Computed values

Na4AsBr in I4/mmm, -1% biaxial strain in the (001) plane / PET-OMAD-S (machine-learned potential) / cell volume per atom 27.7 Å3/atom
Mg3Hg3S5Se in P3m1, no. 156 / PET-OMat-S (machine-learned potential) / cell volume per atom 25.6 Å3/atom
Na6S5O in P31m, no. 157, +2.4% isotropic strain within the (0001) plane / PET-OMAD-S (machine-learned potential) / cell volume per atom 21.6 Å3/atom
fluorite-type CoSi2, +1% isotropic strain within the (001) plane / GFN1-xTB (tight binding) / cell volume per atom 13.8 Å3/atom; vs experiment: unstrained CoSi2 (Fm-3m): volume = 12.87 Å³/atom (diffraction)
ordered Mg0.5Zn0.5O in Pmn2_1, no. 31 / MACE-MPA-0 (machine-learned potential) / cell volume per atom 12.3 Å3/atom
SiGe in P-6m2, at 0.5 GPa / SevenNet-0 (machine-learned potential) / cell volume per atom 21.8 Å3/atom
chalcopyrite CuGaSe2 in I-42d, +3% biaxial strain in the (001) plane / PET-OMAD-S+D3(BJ) (machine-learned potential) / cell volume per atom 21.1 Å3/atom; vs experiment: unstrained CuGaSe2 (I-42d): volume = 21.76 Å³/atom (293 K, diffraction)
HfNbCN in P4/mmm / PBE+rVV10L / cell volume per atom 11.5 Å3/atom
LiBiV4O12 in P-1, at 5 GPa / r²SCAN / cell volume per atom 11.3 Å3/atom
InGaO3 in R-3c / r²SCAN+D3(BJ) / cell volume per atom 10.6 Å3/atom; vs experiment: InGaO3 (P63/mmc): volume = 11.42 Å³/atom (diffraction)
t-ZrO2, -1.6% isotropic strain within the (001) plane / PBEsol / cell volume per atom 10.8 Å3/atom; vs experiment: unstrained ZrO2 (P42/nmc): volume = 11.13 Å³/atom (diffraction)
HfPtSe4 (hafnium platinum selenide) in C2/m, no. 12, -0.5% isotropic strain within the (100) plane / r²SCAN+D3(BJ) / cell volume per atom 23.5 Å3/atom
KMn4Fe3O12 (potassium manganese iron oxide) in Im-3, no. 204 / PBE+U / cell volume per atom 10.4 Å3/atom
Li2Si (lithium silicide) in R-3m, no. 166 / PBEsol / cell volume per atom 16.6 Å3/atom
CsKAs2F12 in P-1 / PBEsol / cell volume per atom 16.1 Å3/atom
NaLiNb2O6 in R3, -1% biaxial strain in the (0001) plane / PBEsol / cell volume per atom 11.2 Å3/atom